Simulation summary

orthorhombic CdPb4S2Te3 in Imm2, #44 by MACE-MPA-0 (machine-learned potential) -> volume 31.0 Å³ per atom
tetragonal Co4Fe4Ni5 in I4/m, #87 by PET-OMat-S (machine-learned potential) -> volume 11.1 Å³ per atom
rock-salt LuSe in Fm-3m by SOGGA -> volume 21.2 Å³ per atom [experiment: volume 21.67 Å³/atom (diffraction)]
tetragonal CaCuSbSr in I-4m2, #119 by r²SCAN -> volume 27.9 Å³ per atom